Simulation summary

Calculations on barium selenate (F4̄3m, no. 216) with r2SCAN yield a volume of 18.4 Å³ per atom. Experiment gives BaSeO4 (Pnma) a volume of 15.65 Å³/atom (diffraction).

With r2SCAN, we obtain for Ag₂HCl (R3̄m, no. 166) a volume of 15.4 Å³ per atom.

With r2SCAN+D3(BJ), we obtain for WReS₄ (P6̄m2, no. 187) a volume of 18.0 Å³ per atom.

Calculations on NaAlSi (P4/nmm, no. 129) with LDA yield a volume of 19.8 Å³ per atom. As measured, it has a volume of 21.03 Å³/atom (diffraction).

Calculations on Zr3C2 (P63/mmc) with PBE yield a volume of 16.1 Å³ per atom.

With r2SCAN, we obtain for AlB₂N₂P (P3m1, no. 156) a volume of 9.4 Å³ per atom.

Calculations on Pt₃Si₇ (Im3̄m, no. 229) with SevenNet-0 (machine-learned potential) yield a volume of 15.8 Å³ per atom.

With PET-OMAD-S (machine-learned potential), we obtain for MgAgInSn (F-43m) a volume of 21.9 Å³ per atom.

With PBEsol, we obtain for Mg₂HgTe₃ (I4̄m2, no. 119) a volume of 33.8 Å³ per atom.

Calculations on SnWO₅ (Pm, no. 6) (biaxially strained by +0.8% in the (001) plane) with r2SCAN yield a volume of 13.7 Å³ per atom.

With PBEsol, we obtain for hcp scandium a volume of 23.7 Å³ per atom. In experiments on it, the volume is 24.81 Å³/atom (diffraction).

With rev-vdW-DF2, we obtain for PbZnS₂ (Cm, no. 8) a volume of 24.7 Å³ per atom.